{"formula": "VTi₂C₂N (110)", "sg": "I4mm, No. 107", "case": "slab thickness = 4.2 Å", "xc": "revPBE", "calculated bandgap energy [eV]": 0.00}
{"formula": "Y4C4I3Br", "case": "sheet", "xc": "PET-MAD-S 1.6 (machine-learned potential)", "ΔE_f [eV per atom]": -1.22}
{"formula": "alpha-Ti", "sg": "P63/mmc", "case": "(0001) surface, 4.6 Å film", "xc": "PW91", "density of states within about 0.2 eV of the Fermi energy [states/eV per atom]": 2.063}
{"formula": "Sb₂SeTe₂", "sg": "R3m, No. 160", "case": "two-dimensional (2D) nanosheet, 3-layer slab", "xc": "hybrid DFT (HSE06)", "remark": "doubtful", "electron affinity χ [eV]": 5.25}
{"formula": "wurtzite ZnTe", "sg": "P63mc", "case": "(10-10) surface, 14.8 Å film", "xc": "DFT-PBE", "calculated direct band gap [eV]": 1.643, "lab value": "ZnTe (P63mc): band gap = 2.3 eV (nanostructure, micro-photoluminescence of single nanowires at room temperature)"}
{"formula": "K₂SbNbO₆", "sg": "P4/mmm, No. 123", "case": "point defect W_Nb, 1/4 substitution", "xc": "DFT-PBEsol", "calculated widest DOS gap near the Fermi level E_F [eV]": 0.214, "calculated electronic gap between occupied and empty levels [eV]": 0.000}
{"formula": "ordered Sn₀.₇₅Ge₀.₂₅S₁.₅Se₀.₅", "sg": "P1, No. 1", "xc": "PBE0@PBE", "calculated bandgap energy [eV]": 3.49}
{"formula": "MoAs (molybdenum monoarsenide)", "sg": "P6₃/mmc, No. 194", "case": "neutral point defect Va_Mo (site 1 of 2), 32-atom simulation cell, Mo-rich chemical potentials", "xc": "SevenNet-l3i5 (machine-learned potential)", "formation enthalpy [eV]": -0.47}
{"formula": "MoHfP (10-10)", "sg": "P-62m, No. 189", "case": "slab thickness = 6.0 Å", "xc": "DFT-PBE", "γ_surf [J/m^2]": 2.20}
{"formula": "ordered AlP₀.₅Sb₀.₅ (11-20)", "sg": "R3m, No. 160", "case": "slab thickness = 10.3 Å", "xc": "hybrid DFT (HSE06)", "calculated direct band gap [eV]": 1.409}
{"formula": "ThReB4", "sg": "Cmmm", "case": "(010) surface, 9.5 Å film", "xc": "PET-MAD-S 1.6 (machine-learned potential)", "γ_surf [J/m^2]": 2.46}
{"formula": "AlInO₃ (100)", "sg": "C2/m, No. 12", "case": "slab thickness = 12.6 Å", "xc": "DFT-PBE", "remark": "doubtful: it includes the strain energy of another functional's geometry", "γ_surf [J/m^2]": 0.36}